Computed values

Task: estimate the DFT (r2SCAN) result for rocksalt tantalum carbide.
Answer: formation energy -0.7 eV/atom
In the lab, TaC (Fm-3m) shows a formation enthalpy of -144 kJ/mol.

Q: What does HSE06@PBE give for tetragonal magnesium tin cadmium oxide (MgSn3Cd2O6) (P4mm) (pressure: 3 GPa)?
A: The computed band gap is 0.7 eV.

Task: estimate the WC result for face-centered cubic lanthanum.
Answer: volume 34 Å³/atom
Experimentally, it has a volume of 37.13 Å³/atom (diffraction).

Q: What does DFT-PBEsol give for hexagonal lutetium indium gallium oxide (Lu2InGaO6) (P-6m2) (remark: without LO-TO splitting)?
A: The highest zone-center phonon is 685 cm-1.

Q: What does rVV10 give for NbSn2S6 (P-3m1) (at 4 GPa) (remark: without LO-TO splitting)?
A: The highest zone-center phonon is 365 cm-1.

Task: estimate the PET-OMAD-S (machine-learned potential) result for rhombohedral Ti3HfCN3 (R3m) ((0001) biaxial strain, ε = +4.5%).
Answer: energy relative to the unstrained cell 54.14 meV/atom and mean in-plane stress, positive in tension 18.45 GPa

Q: What does rVV10 give for In3N2As (P3m1)?
A: The density of states within about 0.2 eV of the Fermi level is 0.171 states/eV per atom.

Task: estimate the SCAN result for B2 AgMg (Pm-3m).
Answer: bulk modulus 78 GPa
In experiments on it, the bulk modulus is 66.2 GPa (single crystal, 250 K, adiabatic).

Task: estimate the PW91 result for Si2GeSn (R3m).
Answer: volume 25 Å³/atom

Task: estimate the MS2 result for hexagonal Ti2CO (P-6m2).
Answer: density of states within about 0.2 eV of the Fermi level 0.365 states/eV per atom and mean Fermi velocity 3.048 10⁵ m/s

Q: What does DFT (r2SCAN) give for TaSi3C4 (P3m1)?
A: The volume is 11 Å³/atom.

Q: What does DFT-PBE give for monoclinic BaPTe3 (P2_1/c) (remark: doubtful)?
A: The hole mass (harmonic mean over directions) is 0.713 m_e.